Computed values

Formula & Space group & Case & measured & Theory & Remark & Result \\
\hline
P substituting for W at the coincidence interface of tetragonal WSi2(110) with Si-terminated 3C-SiC(111) & - & 1 solute per 0.71 nm², 4:9 surface unit cell match, twist angle 0.2°, SiC strain -1.7% and -2.5% & - & RPBE & the same calculation in r2SCAN missed its lab check; an idealized interface, with no sites tried inside the SiC & Rice-Wang change in the work of separation per solute atom (negative if embrittling) (solute on the WSi2 fracture surface) -1.43 eV \\
trisilylamine adsorbed on bare Si(100), with buckled dimers (p(2×2)) & - & coverage 0.85 per nm², reacted: split into Si3NH8 (on Si) and H (on Si), 1 Si-H bond opened & - & rev-vdW-DF2//r²SCAN+rVV10 & the same calculation in r2SCAN+rVV10 missed its lab check; other products may be lower & reactive adsorption energy from the gas (negative if exothermic) -2.52 eV \\
amorphous In-Zn oxide (In:Zn = 1:1) & - & O atom (bonded to 2 In and 1 Zn; 2.81 Å from the defect) at interstitial H (charge -1; as H on metal; nearest metals Zn at 1.7 Å, In at 1.9 Å, Zn at 2.5 Å, Zn at 3.2 Å and In at 3.3 Å) & - & HSE06 on r²SCAN geometries & such values missed their lab check; a learned potential made the glass; usually not the lowest form at this charge & quadrupole coupling C_Q of ¹⁷O 5.05 MHz \\
SiO$_{2}$/Si(110) & - & Si atom (bonded to 1 H at 1.52 Å, 1 O at 1.72 Å and 3 Si at 2.35 to 2.43 Å; bonded to the added H; 0.5 Å into the Si from the interface) at interstitial H (charge -1; 0.1 Å into the Si from the interface) in a stack & - & r²SCAN ΔSCF on HSE06 geometries & atoms' shifts narrowly missed their lab check; one small model of the interface; the frozen core made Si's shifts 12% too large in test molecules & core-level Si 2p binding-energy shift (relative to the mean line inside the Si without the defect) -0.09 eV \\
Mo2CoB2 & Immm & axes a < b < c & a = 3.166, b = 4.568, c = 7.091 Å (powder XRD, on the paper's own axes) & r2SCAN & - & lattice constant a 3.154 Å; lattice constant b 4.538 Å; lattice constant c 7.078 Å \\
inward diffusion of N at the Ni/Si-terminated NiSi(111) surface & - & axes b < a < c, 1.3 N atoms/nm², from its most stable site up to 2.15 Å deep to that 2.15 to 4.3 Å deep & - & rev-vdW-DF2 & not checked against measurements; a whole plane shifted sideways, so it may depend on the slab's size & overall barrier (without zero-point energy) 1.17 eV; zero-point correction to the barrier -0.04 eV; rate prefactor (300 °C) 9.4e+12 s⁻¹ \\
gaseous Li(MeCp) & - & name: (methylcyclopentadienyl)lithium & - & binary-encounter-Bethe (BEB) theory on Hartree-Fock orbitals with an ωB97M-V threshold & not checked against measurements & peak total electron-impact ionization cross section 16.0 Å²; electron energy at the peak of the ionization cross section 68 eV \\
Al(CH$_{3}$CH(CH$_{2}$)CH$_{3}$)3Cl* + TiCl$_{3}$* → Al(CH$_{3}$CH(CH$_{2}$)CH$_{3}$)2Cl* + Ti(CH$_{3}$CH(CH$_{2}$)CH$_{3}$)Cl$_{3}$* on the Al-terminated Al$_{3}$Ti(110) surface & - & - & - & RPBE//rev-vdW-DF2 & only an estimate, as no saddle converged & activation barrier from the separately adsorbed reactants 0.92 eV \\
a 6-atom Pt cluster on bare MgO(100) & - & lowest flat-lying form & - & r²SCAN+rVV10 & the program warned about an electronic state; the flat form isn't level & shortest Pt-Pt distance within the cluster 2.52 Å; shortest distance to a surface O atom 2.18 Å; net Bader charge on the cluster -0.86 e; net Hirshfeld spin moment on the cluster 3.8 μB; adhesion energy against the free cluster frozen in this shape (positive if bound) 3.97 eV \\
amorphous HfO$_{2}$ with a surface OH density of 6.7 nm⁻² & - & surface Hf atom (bonded to 6 O, and to N of the adsorbate; 3.0 Å below the adsorbate-free surface's top heavy atom) beside intact adsorbed aniline, coverage = 0.84/nm2 & - & r²SCAN ΔSCF on r²SCAN+rVV10 geometries & its lab check passed, but had no case like this; one small patch, and a learned potential made the glass; its calibration, in a metal, may not carry over; less sure for a transition metal in a compound & core-level Hf 4f7/2 binding energy (from the vacuum level of the adsorbate-free surface, calibrated to one measured line) 20.84 eV \\
NH$_{2}$/NH$_{3}$-terminated AlN(0001), with NH$_{2}$ on 3/4 and NH$_{3}$ on 1/4 of the topmost Al atoms & - & reaction NH2* + butanal → N=C4H8* + H2O, in-plane cell area 1.00 nm², pressure of the gas 10 Pa & - & transition-state theory on r²SCAN+rVV10 & this method missed its lab check on sticking probabilities; a higher saddle may lie on the way; a lower path may exist; a lower, reacted state exists; other bonds change too; the polar slab has an unscreened field; with estimated vibrations & log10 of the net rate per site in s⁻¹, ignoring competing reactions (150 °C) -20.2; log10 of the net rate per site in s⁻¹, ignoring competing reactions (250 °C) -16.6; log10 of the net rate per site in s⁻¹, ignoring competing reactions (350 °C) -14.2; log10 of the net rate per site in s⁻¹, ignoring competing reactions (450 °C) -12.4 \\
gas-phase conversion of MoO$_{2}$F$_{2}$ to MoO$_{2}$ClF via protonolysis by HCl with release of HF & - & - & - & PW6B95-D3(BJ)//ωB97X-D3(BJ) & the same calculation in ωB97M-V missed its lab check on activation energies & activation enthalpy at 298 K (from separated reactants, singlet path) 38.3 kJ/mol \\
amorphous phase of In-Ga-Zn-O with 1:2:1 cation stoichiometry & - & O atom (bonded to 2 In and 1 Ga; 3.04 Å from the defect) at an O vacancy holding one H (charge +1; as H on metal; the missing O was bonded to 2 In and 1 Ga; nearest metals In at 2.0 Å, In at 2.1 Å, Ga at 3.0 Å, In at 3.3 Å and Zn at 3.3 Å) & - & r2SCAN & not checked against measurements; a learned potential made the glass; without the cell's charged background, about 0.2 eV higher per unit of positive charge; with the core hole its sign may differ & initial-state O 1s binding-energy shift (relative to its element's mean in the defect-free film) -0.06 eV; initial-state O 1s binding-energy shift (relative to the same atom without the defect) 0.27 eV \\
polar orthorhombic (Pca21) HfO$_{2}$ with Si on 6.25% of the cation sites & - & coherent with the (001) plane of the polar phase at -1% biaxial strain, in its own most stable orientation, one SQS supercell (Hf$_{30}$Si$_{2}$O$_{64}$) & - & r2SCAN & not checked against measurements & calculated band gap (counting any defect levels) 4.93 eV \\
gas-phase EI fragmentation MoOClI + e⁻ → [MoOCl]⁺ + I + 2e⁻ & - & - & - & PBE0-D3(BJ)//ωB97X-D3(BJ) & not checked against measurements & thermochemical threshold energy at 0 K 11.43 eV \\
interstitial O in a-InGaZnO$_{4}$ cooled at a rate of 270 K ps⁻¹ & - & site forming a peroxide O–O dimer in charge state 0, first O bound to Zn (1.91 Å) and Zn (1.98 Å), second to Ga (1.91 Å) and Zn (2.16 Å) & - & HSE06 (relaxed in HSE06) & a learned potential made the glass; not checked against measurements, and a related check on crystals missed; the RPA puts such levels lower in energy; one site in one model & transition level below conduction band (0/-2) 1.07 eV \\
tetragonal (P42/nmc) ZrO2 with Ce on 12.5% of the cation sites, with the dopants filling adjacent cation planes in turn, normal to the polar phase's b axis & - & stress-free, Zr28Ce4O64 cell & - & r²SCAN+rVV10 & - & mean Born effective charge of Ce 5.42 e; mean Born effective charge of Zr 5.51 e; mean Born effective charge of O -2.75 e \\
Ge4Se3S & P-1 & As on Se's site, an ordered alloy, on the 2i site with 3 Ge neighbours at a mean 2.57 Å & - & r²SCAN+rVV10 with HSE06 band edges & this method missed its lab check & highest stable charge 0.00 e; lowest stable charge -1 e \\
the transition state of the gas-phase protolysis GeH4 + HCl → GeH3Cl + H2 & - & singlet path & - & ωB97X-D3(BJ) & - & magnitude of the imaginary frequency 986 cm-1; Ge-H distance (additional bond between the two reactants) 1.93 Å; Ge-H Mayer bond order (additional bond between the two reactants) 0.20; total Hirshfeld charge on the first reactant's atoms 0.28 e \\
O vacancy in amorphous Ga–Zn–O with a cation ratio Ga:Zn of 1:1 & - & average of 15 sites, O surrounded by 2 Ga + 1 Zn, Fermi level set to the CBM, referenced to ½O$_{2}$ & - & HSE06 & a learned potential made the glass; not checked against measurements & formation energy (charge +2) 4.59 eV \\
layered hexagonal GaN alloyed with Dy (25% of the cation sublattice), flat layers imposed & - & 0 GPa, Ga$_{36}$Dy$_{12}$N$_{48}$ quasirandom supercell, single configuration & - & LDA & not checked against measurements & lattice constant a 3.453 Å; lattice constant c 4.714 Å \\
the gas-phase dissociative ionization e⁻ + SiF2ClI → SiF2I⁺ + Cl + 2 e⁻ & - & - & - & CCSD(T)//ωB97X-D3(BJ) & not checked against measurements & thermochemical threshold energy at 0 K 12.86 eV \\
PF$_{3}$ adsorbed on the Si-terminated Mo$_{3}$Si(110) surface & - & - & - & detailed balance with unit sticking on optB88-vdW//rev-vdW-DF2 & the same calculation in rev-vdW-DF2 missed its lab check on binding energies & log10 of the desorption rate constant in s⁻¹ (200 °C) 2.3; log10 of the desorption rate constant in s⁻¹ (300 °C) 4.7; log10 of the desorption rate constant in s⁻¹ (400 °C) 6.4 \\
Ca-substituted polar orthorhombic Hf$_{0.5}$Zr$_{0.5}$O$_{2}$ with Ca on 3.12% of cation sites and 1.56% of the O sites vacant to compensate it & - & (001)-oriented film, ε = -3% (biaxial), one Zr$_{16}$Hf$_{15}$CaO$_{63}$ special quasirandom structure, monodomain, x1 along the long cell axis, x3 along P referenced to fluorite & - & r²SCAN+rVV10 & not checked against measurements & elastic constant C44 93 GPa; elastic constant C55 99 GPa; elastic constant C66 143 GPa \\